{"compound": "Ag3Cu5O4", "space_group": "Cm", "system": "+1.5% biaxial strain in the (001) plane", "method": "GGA-PBEsol", "average volume per atom [A^3/atom]": 14.2}
{"compound": "ZnSiO3 (zinc metasilicate)", "space_group": "Pmn2_1", "method": "GGA-PBE", "average volume per atom [A^3/atom]": 14.2, "observed": "ZnSiO3 (C2/c): volume = 11.05 Å³/atom (diffraction)"}
{"compound": "YFe4Ge2", "space_group": "Pnnm", "method": "GGA-PBE", "average volume per atom [A^3/atom]": 14.8}
{"compound": "ordered PbGe2.5Si2.5", "space_group": "Pm", "method": "GGA-PBEsol", "average volume per atom [A^3/atom]": 24.1}
{"compound": "delta′-Ti2N", "space_group": "I41/amd", "system": "+3% biaxial strain in the (001) plane", "method": "LDA", "average volume per atom [A^3/atom]": 12.5, "observed": "unstrained Ti2N (I41/amd): volume = 12.58 Å³/atom (diffraction)"}
{"compound": "Sn2CGe", "space_group": "P3m1", "method": "SCAN", "average volume per atom [A^3/atom]": 22.1}
{"compound": "Ta2NbN3", "space_group": "R32", "system": "under biaxial strain of +1.6% in the (10-10) plane", "method": "SevenNet-l3i5 (machine-learned potential)", "average volume per atom [A^3/atom]": 11.2}
{"compound": "W", "space_group": "Im-3m", "method": "GGA-PBEsol", "average volume per atom [A^3/atom]": 15.7, "observed": "volume = 15.85 Å³/atom (diffraction)"}